First-principles data

chalcopyrite LiInTe2 [I-42d], on the r2SCAN+rVV10 structure / LC-ωPBE / calculated lowest direct bandgap 6.73 eV; vs measured: band gap = 1.46 eV (chalcopyrite)
Hg3AsS4Cl [P63mc], on the r2SCAN structure / HSE06 / calculated lowest direct bandgap 2.73 eV
Bi<sub>3</sub>TeO<sub>9</sub>B [P6<sub>3</sub>], on the r2SCAN structure / G0W0 from r²SCAN / calculated lowest direct bandgap 4.65 eV
NaH3Se2O6 [P21/c] / HSE06 / calculated lowest direct bandgap 6.10 eV; vs measured: optical gap = 4.9 eV (single crystal, 298 K, approximate value, optical absorption edge)
Cr<sub>2</sub>FeO<sub>4</sub> [Fd-3m] / PBE+U / calculated lowest direct bandgap 1.99 eV; vs measured: Cr2FeO4 (Fddd): band gap = 2.5 eV (single crystal, 10 K, optical conductivity onset from reflectivity)
NaB3O5 [P21/c] / HSE06+D3 / calculated lowest direct bandgap 7.16 eV
SnCdNa<sub>2</sub>S<sub>4</sub> [C2], on the r2SCAN+rVV10 structure / B3LYP / calculated lowest direct bandgap 3.24 eV
Mn<sub>2</sub>ZnO<sub>4</sub> [I4<sub>1</sub>/amd] / B3LYP / calculated lowest direct bandgap 3.44 eV; vs measured: band gap = 1.7 eV (spinel, p-type)
Fe2B2O5 [P-1], on the r2SCAN+U structure / B3LYP / calculated lowest direct bandgap 3.49 eV; vs measured: band gap = 3.6 eV (absorption edge from diffuse reflectance)
CaTa4O11 [P6322] / MS2 / calculated lowest direct bandgap 3.96 eV; vs measured: band gap = 4.5 eV (optical transmission)
WNa<sub>3</sub>O<sub>4</sub>Cl [P4/nmm], on the r2SCAN structure / PBEsol-1/2 / calculated lowest direct bandgap 6.42 eV
InTbO<sub>3</sub> [P6<sub>3</sub>cm] / PBE+D3 (remark: 4f levels left out) / calculated lowest direct bandgap 2.23 eV